Calculated properties

PET-OMat-S (machine-learned potential) predicts that Ta2Nb2WSi5 [R-3m] (remark: without LO-TO splitting) has a highest phonon wavenumber at q = 0 (without LO–TO splitting) of 382 1/cm. Measurements on unstrained V2O3 (R-3c) find a volume of 9.86 Å³/atom (diffraction). GGA-PBEsol predicts that corundum V2O3 [R-3c, No. 167] (+0.75% biaxial strain in the (0001) plane) has an average volume per atom of 9 Å3/atom. GGA-PBE predicts that Fe3Co2Ni [P4/mmm, No. 123] has an E_form of 0.0 eV per atom. GGA-PBEsol gives LaYbAl2O6 [P-3m1, No. 164] an electron band mass of 0.39 m₀.